Calculated properties

Within r2SCAN+U, LiFeMoO4Cl (P21/m) is found to have an atomic volume of 15.4 Å³ per atom. When it is measured, the volume is 15.05 Å³/atom (diffraction).
BaAl2Te4 (barium aluminum telluride) (P4/nbm) was studied in r2SCAN+rVV10, where its atomic volume equals 35.0 Å³ per atom. When it is measured, the volume is 34.77 Å³/atom (diffraction).
CsK2Cu3As2 (cesium potassium copper arsenide) (R-3m) was studied in r²SCAN, where its atomic volume equals 26.0 Å³ per atom.
trigonal Te was studied in r2SCAN+rVV10, where its atomic volume equals 34.2 Å³ per atom. In the lab, Te (P3121) shows a volume of 33.99 Å³/atom (diffraction).
Within r²SCAN, B6As (R-3m) is found to have an atomic volume of 9.2 Å³ per atom.
Within r²SCAN, B-phase VO2 is found to have an atomic volume of 11.3 Å³ per atom. Experimentally, VO2 (C2/m) has a volume of 11.42 Å³/atom (diffraction).
Si2BP (Cc) was studied in r2SCAN+rVV10, where its atomic volume equals 15.3 Å³ per atom.
ilmenite CdTiO3 (R-3) was studied in r²SCAN, where its atomic volume equals 11.8 Å³ per atom. In experiments on it, the volume is 11.85 Å³/atom (diffraction).